PBEsol run on Rb₂MnTe₂ [Ibam], -2.25% biaxial strain in the (001) plane finished: lattice constant a = 7.380 Å, lattice constant b = 14.20 Å, lattice constant c = 7.075 Å, density = 4.309 g/cm³, mean distance to the nearest neighbour = 3.054 Å, shortest distance from Te to its first shell of neighbours = 2.711 Å; vs experimental value: Rb2MnTe2 (Ibam): a = 7.667, b = 14.571, c = 6.996 Å (diffraction, on the paper's own axes)